First-principles data

InReO4F2 (space group #2)
functional: DFT-HSE06
computed direct band gap: 5.14 eV

RbAuI2 (space group #127)
functional: DFT-HSE06
computed direct band gap: 4.05 eV
theoretical density: 4.86 g/cm³

CuTaS2 (space group Pnma)
functional: DFT-HSE06
computed direct band gap: 1.20 eV
computed Eg (with SOC): 0.19 eV

Zr2IBr3 (space group P21/m)
functional: DFT-HSE06
computed direct band gap: 0.89 eV

IO3 (space group #2)
functional: DFT-HSE06
computed direct band gap: 3.50 eV

RhAs3 (space group Im-3)
functional: DFT-HSE06
computed direct band gap: 0.05 eV

defect chalcopyrite MgGa2Se4
functional: DFT-HSE06
computed direct band gap: 2.88 eV
theoretical density: 4.40 g/cm³
energy above the convex hull of competing phases: -18 meV per atom
experiment: band gap 2.96 eV (defect chalcopyrite-like, tetragonal, powder, 300 K, UV-Vis-NIR diffuse reflectance)

K2AgIrCl6 (space group #164)
functional: DFT-HSE06
computed direct band gap: 3.38 eV